Calculations on Cs3K3TeS2Se3 (R3, no. 146) with DFT-LDA yield a hole mass (harmonic mean over directions) of 2.764 m_e.
With DFT (PBEsol), we obtain for BaHfV2O8 (P-3m1) an electron effective mass of 1.13 electron masses.
Calculations on TaNi5Al4 (P4/mmm, no. 123) with HSEsol yield a lowest optical phonon at the zone centre (negative if imaginary) of 80.30 cm⁻¹.
With DFT (PBEsol), we obtain for Ta3Nb3Cd3Ag (Amm2, no. 38) a formation energy of 0.12 eV per atom.
With r2SCAN meta-GGA, we obtain for Zr4C2SbS (P-6m2, no. 187) a lattice constant a of 3.439 Å, a lattice constant c of 13.10 Å, a density of 6.718 g/cm³ and a mean distance to the nearest neighbour of 2.463 Å.
With HSEsol+SOC, we obtain for V4WC4 (I4/m) a calculated band gap of 0.00 eV.
With r2SCAN meta-GGA, we obtain for Ga5N2As3 (I-4m2, no. 119) (remark: doubtful) a lowest optical phonon at the zone centre (negative if imaginary) of 64.48 cm⁻¹.
Calculations on ordered La3CuSi0.5Ge0.5Se7 (P3, no. 143) with HSE06 hybrid DFT yield a highest zone-centre vibration of the computed cell of 445.0 cm⁻¹ and an energy of mixing from La3CuSiSe7 and La3CuGeSe7 in the P63 structure of 0.147 meV/atom.
Calculations on Sr3Ti2SnO9 (P-3m1, no. 164) with GW (G₀W₀@r2SCAN) yield a calculated band gap of 4.39 eV.
Calculations on VCr (Pm-3m, no. 221) with DFT-LDA yield a density of states within about 0.2 eV of the Fermi level of 0.814 states/eV per atom, a mean Fermi velocity of 5.286 10⁵ m/s, a shear modulus (Hill average) of 65.37 GPa, a Young's modulus (Hill average) of 180.8 GPa, an elastic constant C11 of 445.2 GPa and an elastic constant C12 of 162.0 GPa.
With DFT (PBEsol), we obtain for LaAg5 (F-43m, no. 216) a formation energy of -0.19 eV per atom.
Calculations on orthorhombic germanium monosulfide (Pnma, no. 62) (-1.6% uniaxial deformation along [001]) with r2SCAN meta-GGA yield a calculated band gap of 1.27 eV. In the lab, unstrained GeS (orthorhombic layered alpha-GeS, Pnma) shows a band gap of 1.69 eV (0 K, optical absorption).
Calculations on Hf2TiSSe5 (P3m1, no. 156) with DFT-LDA yield a density of states within about 0.2 eV of the Fermi level of 0.146 states/eV per atom.
With r2SCAN+rVV10, we obtain for ScIrCo4 (F-43m, no. 216) a volume of 12.6 Å³ per atom.
With DFT (PBEsol), we obtain for Hf4Ga2CN (P-3m1, no. 164) (same cell size and shape as Ti4Ga2CN) a resistivity from phonons at 300 K (in the basal plane) of 16.75 μΩ cm, a resistivity from phonons at 300 K (along c) of 19.30 μΩ cm, an electron-phonon coupling constant λ of 0.260 and an electrons' mean free path at 300 K of 9.726 nm.
With MACE-MPA-0 (machine-learned potential), we obtain for ordered LiBaP0.5As0.5 (P-6m2, no. 187) a bulk modulus of 44 GPa.
With rVV10, we obtain for HgGaI4 (P-1, no. 2) a hole mass (harmonic mean over directions) of 2.111 m_e, a shear modulus (Hill average) of 6.67 GPa, a Young's modulus (Hill average) of 17.30 GPa and a Poisson's ratio (Hill average) of 0.297.
With r2SCAN+D3(BJ)-ATM, we obtain for lanthanum lutetium oxide (Pmn21, no. 31) a mean electronic relative permittivity of 4.647 and a long-wavelength refractive index (mean over directions) of 2.156.
Calculations on MgInGa4Se8 (F-43m) with r2SCAN meta-GGA yield a lowest optical phonon at the zone centre (negative if imaginary) of 50.49 cm⁻¹.
Calculations on ordered MgSiP0.5Sb1.5 (C2, no. 5) with r2SCAN meta-GGA yield an electron effective mass of 0.30 electron masses.
Calculations on Sn4PbSeTe4 (R3m, no. 160) with SevenNet-0 (machine-learned potential) yield a volume of 32.4 Å³ per atom.
Calculations on Pt6SnPb5 (R32, no. 155) with r2SCAN meta-GGA yield a volume of 22.0 Å³ per atom.
With PET-OMat-S (machine-learned potential), we obtain for Sr3MgIn2 (P4/mmm, no. 123) a lowest optical phonon at the zone centre (negative if imaginary) of 51.10 cm⁻¹.
With r2SCAN meta-GGA, we obtain for Ge6Se2Te3S (C2) a volume of 25.5 Å³ per atom.
With r2SCAN meta-GGA, we obtain for Fr2ScInI6 (Fm-3m) (remark: doubtful) an electron effective mass of 2.29 electron masses.
With HSE06 hybrid DFT, we obtain for NbVCu8 (Cmmm, no. 65) a volume of 12.7 Å³ per atom.
Calculations on Ba2LaSbO6 (C2/m) with DFT-LDA (remark: doubtful: it includes the strain energy of another functional's geometry) yield a formation energy of -2.94 eV per atom.
Calculations on aluminum nitride (F-43m, no. 216) (-1.5% uniaxial deformation along [111]) with HSE06 hybrid DFT yield a calculated band gap of 4.54 eV. Experiment gives unstrained AlN (zincblende, F-43m) a band gap of 5.4 eV (0 K).
With DFT (PBEsol), we obtain for ordered Mg0.25Hg0.5Zn0.25Te (P3m1, no. 156) (+1.12% shear deformation between [11-20] and [0001]) an energy relative to the unstrained cell of 0.145 meV/atom and a shear stress of 0.128 GPa.
Calculations on MgZn2O3 (I-4m2, no. 119) (at 10 gigapascals) with rigid-ion Morse (force field) yield a volume of 11.1 Å³ per atom.
With DFT (PBEsol), we obtain for CrMoCo8 (P4/m) (remark: doubtful; without LO-TO splitting) a highest zone-center phonon of 279 cm⁻¹.
With r2SCAN meta-GGA, we obtain for fct CoPt (+2.4% uniaxial deformation along [110]) a mean transverse strain of -0.914 %.